DFT results

Task: estimate the optB88-vdW result for the (111) surface of AuAg3In8 (Pm-3m) (11.4 Å film) (remark: doubtful).
Answer: work function 4.24 eV

Q: What does DFT-HSE06 give for the (111) surface of Cs2PoI6 (Fm-3m) (13.5 Å film)?
A: The theoretical bandgap energy is 2.63 eV.

Task: estimate the DFT-r2SCAN result for a neutral Zn-on-V antisite in Hf2VZn (P4/mmm) (32-atom cell).
Answer: average nearest-neighbor outward relaxation at the defect site 0.033 Å and maximum displacement of a host atom from its unrelaxed position 0.043 Å

Task: estimate the DFT-r2SCAN result for the (110) facet of PdAl₄Si (No. 141) (8.4 Å film).
Answer: surface formation energy 1.15 J/m²

Task: estimate the DFT-r2SCAN result for the (11-20) facet of MgPb₂S₂Se (No. 156) (6.1 Å film).
Answer: theoretical min. direct gap 1.148 eV

Q: What does SOGGA give for an As substitutional on Sn in Cu₂SnTe₃ (No. 8) (1 in 5)?
A: The N(E) within ~0.4 eV of E_F is 0.274 states/eV per atom.

Q: What does SOGGA give for the (010) facet of MgPd₃P (No. 11) (5.9 Å film) (remark: doubtful: it includes the strain energy of another functional's geometry)?
A: The surface formation energy is 1.29 J/m².

Q: What does DFT-r2SCAN give for Au9CuAg2 (Cmmm)?
A: The theoretical bandgap energy is 0.00 eV.

Q: What does DFT-PBEsol give for CuAgZnZrSe₄ (No. 5)?
A: The density is 5.586 g/cm³, the average nearest-neighbour interatomic distance is 2.444 Å, the average distance between Cu and its 4 nearest neighbours is 2.389 Å and the average distance between Ag and its 4 nearest neighbours is 2.599 Å.

Measurements on undoped TiS3 (P21/m) find an optical gap of 1.0 eV (rounded literature value).
Task: estimate the DFT-PBEsol result for a Pt substitutional on Ti in TiS₃ (No. 11) (1 in 8).
Answer: theoretical largest energy gap near the Fermi level 0.519 eV and theoretical energy separation between the highest filled and lowest empty states 0.519 eV

Task: estimate the HISS+SOC result for a (110) film of LaYInGa (about 8 Å thick, with Pb for the outermost In).
Answer: work function 3.76 eV

Task: estimate the DFT-HSE06 result for neutral interstitial Ar in Cs₃K₂AuAs₂ (No. 166) (32-atom cell).
Answer: theoretical largest energy gap near the Fermi level 1.379 eV and theoretical energy separation between the highest filled and lowest empty states 1.379 eV